First-principles data

Within HSE06@PBE, layered LiNbO2 ((0001) biaxial strain, ε∥ = +1.5%, ε⊥ = 0) is found to have a computed minimum direct band gap of 2.331 eV.

CuPt-type In0.5Ga0.5As was studied in HSE06, where its computed minimum direct band gap equals 0.477 eV. Experimentally, In0.5Ga0.5As (alloy, F-43m) has a band gap of 0.81 eV.

Within SCAN, K2PdBr4 (P4/mmm) (+3% [001] uniaxial strain) is found to have a computed minimum direct band gap of 1.562 eV. Experiment gives unstrained K2PdBr4 (P4/mmm) an optical gap of 1.82 eV (single crystal, 8 K, optical absorption).

Within HSE06, KSnP (P63mc) (with the lattice vectors of KSnAs) is found to have a computed minimum direct band gap of 1.044 eV.

cubic Rb2Se was studied in GW (G0W0@PBEsol), where its computed minimum direct band gap equals 3.705 eV.

zinc blende CdS (F-43m) (8 GPa) was studied in HSE06, where its computed minimum direct band gap equals 2.122 eV. Measurements on CdS (zincblende, F-43m) at ambient pressure find a band gap of 2.4 eV (300 K, direct).

YGaN2 (P3m1) ((11-20) biaxial strain, ε∥ = -2.25%, ε⊥ = 0) was studied in HSE06@PBE, where its computed minimum direct band gap equals 2.358 eV.

hexagonal La2O2S (P-3m1) (at 6 GPa) was studied in PBEsol+D3, where its computed minimum direct band gap equals 3.309 eV.

6H-SiC (P63mc) (+0.8% uniaxial strain along [0001]) was studied in BLYP, where its computed minimum direct band gap equals 3.407 eV. Measurements on unstrained SiC (3C, F-43m) find a smallest direct gap of 6.0 eV (298 K).

chalcopyrite ZnGeAs2 was studied in HSE06@PBE, where its computed minimum direct band gap equals 0.918 eV. In experiments on it, the band gap is 1.15 eV (chalcopyrite, 300 K).

Within PBE0@PBE, B2AsSb (R3m) is found to have a computed minimum direct band gap of 2.803 eV.

Within optB88-vdW, AlBN2 (P-4m2) ((110) in-plane biaxial strain of -2%) is found to have a computed minimum direct band gap of 3.070 eV.